At the r2SCAN level, NiTiF6 (space group Fm-3m) shows a largest spin moment on one atom of 1.806 μB.
At the CHGNet 0.3.0+D3(BJ) (machine-learned potential) level, LiInPCl (space group R3m) (remark: without LO-TO splitting) shows a top optical phonon of 279 cm-1.
According to PBE, tin (space group C2/m) (at 0.5 GPa) has a density of states within about 0.4 eV of the Fermi level of 0.508 states/eV per atom.
At the PBE level, C15 CaNi2 (space group Fd-3m) shows a lattice constant a of 7.201 Å, a density of 5.601 g/cm³, a mean distance to the nearest neighbour of 2.693 Å, a shortest distance from Ni to its first shell of neighbours of 2.546 Å and a longest distance from Ni to its first shell of neighbours of 2.546 Å. Experiment gives it a = 7.251 Å (cubic Laves phase, powder, X-ray diffraction).
At the r2SCAN level, ordered AlP0.5As0.5 (space group Ima2) shows a mean electronic relative permittivity of 7.758.
At the r2SCAN level, niobium phosphide (space group I41md) (under biaxial strain of -3% in the (001) plane) shows an energy relative to the unstrained cell of 35.39 meV/atom and a mean in-plane stress, positive in tension of -12.10 GPa.
According to HSEsol, Ca2ScNbO6 (space group P4/mmm) (at 1.5 GPa) has a calculated band gap of 2.59 eV.
At the LDA level, ScCdSi (space group P-6m2) shows a density of states within about 0.4 eV of the Fermi level of 0.458 states/eV per atom and a highest zone-centre vibration of the computed cell of 315.0 cm⁻¹.